First-principles data

CuNbO3 (C2/m), +2.4% biaxial strain in the (001) plane by PBEsol (remark: doubtful) → one-third of the trace of the high-frequency dielectric tensor 6.401, directionally averaged long-wavelength refractive index 2.530
gamma-TaNO, ε_[001] = -4.5%, uniaxial by r2SCAN+D3(BJ) → lowest zone-center optical phonon frequency (negative if imaginary) 49.62 1/cm, one-third of the trace of the high-frequency dielectric tensor 6.798, directionally averaged long-wavelength refractive index 2.607
rock-salt AgCl (Fm-3m), +0.8% uniaxial strain along [111] by PBEsol → lowest zone-center optical phonon frequency (negative if imaginary) 114.5 1/cm, one-third of the trace of the high-frequency dielectric tensor 5.521, directionally averaged long-wavelength refractive index 2.350, refractive index difference ne − no 0.010; vs lab value: unstrained AgCl (Fm-3m): electronic permittivity 3.92 (298 K); unstrained AgCl (chlorargyrite, Fm-3m): refractive index 2.071 (at 589 nm)
TaMg₃N₃ (#63), ε_biax = +2% in the (100) plane, all other strains zero by r²SCAN → average nearest-neighbor distance ⟨dNN⟩ 2.030 Å, shortest center-to-vertex distance in the N coordination polyhedron 1.923 Å, longest center-to-vertex distance in the N coordination polyhedron 2.588 Å
B₂NP (#115), +2.4% (110) biaxial strain by r²SCAN → lowest zone-center optical phonon frequency (negative if imaginary) 257.6 1/cm, directionally averaged lattice thermal conductivity κL at 300 K 46.10 W/(m·K), lattice contribution to the thermal conductivity normal to the c axis at 300 K 50.70 W/(m·K), c-axis component of the lattice thermal conductivity tensor at 300 K 36.90 W/(m·K), mean phonon thermal conductivity κph at 300 K, excluding phonon-isotope scattering 47.89 W/(m·K)
InAlSi₂O₇ (#5) by SCAN → theoretical band gap 4.2 eV
Ni₂Co (#139), ε_biax = +1% in the (001) plane, all other strains zero by SevenNet-0 (machine-learned potential) → energy relative to the unstrained structure 2.900 meV/atom, half-trace of the in-plane stress tensor (compression negative) 4.204 GPa
RuScGe (#189) by PBEsol → intrinsic resistivity at 300 K 69 micro-ohm cm
pentalithium aluminate (#10) by GW (G0W0@r2SCAN) → theoretical band gap 8.0 eV
GeSSe (#24) by PBEsol → V/N 25 Å3/atom
Cu₂MoMg (#123) by HSE06 (remark: doubtful: it includes the strain energy of another functional's geometry) → enthalpy of formation 0.2 eV atom⁻¹
Zn₄MgS₄Se (#44) by PET-OMat-S (machine-learned potential) → V/N 21 Å3/atom
MgZn2Sb2 (P-3m1) by PBEsol+D3(BJ) → V/N 22 Å3/atom
VClBr₃ (#31) by LDA → magnetic moment per atom 0.2 Bohr magnetons per atom
beta-Sn (I41/amd), -2.4% uniaxial strain along [100] by HSE06 → V/N 27 Å3/atom; vs lab value: unstrained Sn (I41/amd): volume 27.06 Å³/atom (298 K, diffraction)
CrRbSe₂ (#160) by HSE06 → theoretical band gap 1.6 eV